Nb4GaC2 [P63/mmc] by GGA-PBEsol → shear modulus of elasticity 109 GPa, modulus of elasticity in tension 279 GPa
KLaO2 [R-3m] by HSE → calculated energy band gap 5.2 eV
PdPt15Se16 [Fmmm] by r²SCAN → heat of formation -0.4 eV/atom
Ti6SnBi [Amm2] by r²SCAN → ρ 6.88 g/cc, energy above the convex hull of competing phases 23 meV atom⁻¹, atomization energy per atom 4.45 eV/atom, N(EF) 0.51 per eV per atom
phosphorus(III) oxide [P2_1/m] by r²SCAN+rVV10 → calculated energy band gap 3.9 eV
PrPa15N16 [Im-3m] by GGA-PBEsol → K0 235 GPa
Sc5As2S [Pnma] by r²SCAN+rVV10 → shear modulus of elasticity 55 GPa, modulus of elasticity in tension 138 GPa
cristobalite-type phosphoryl nitride (101) surface [I2_12_12_1] by r²SCAN (remark: may be polar) → surface energy 2.0 J m-2
BaMnCuAs2 [I-4m2] by r²SCAN → magnetization M 0.8 μB/atom
Ag2InBS4 [I-4] by the study of doping limits (r²SCAN, against HSE06's band edges) → n-type pinning energy below the CBM 0.844 eV, p-type Fermi-level pinning energy above the valence-band maximum 0.07 eV
Ta2AlC MAX phase [P6_3/mmc], spin polarisation off by r²SCAN → ρ 11.67 g/cc, atomization energy per atom 7.37 eV/atom, N(EF) 0.312 per eV per atom [experiment: Ta2AlC (P63/mmc): density = 11.46 g/cm³]
β-calcium orthosilicate [P2_1/c] by an estimate of Eu²⁺'s light (r²SCAN+U ΔSCF and a learned potential's force constants, scaled to measurement) → estimated energy of the Eu(II) 5d → 4f emission transition 1.83 eV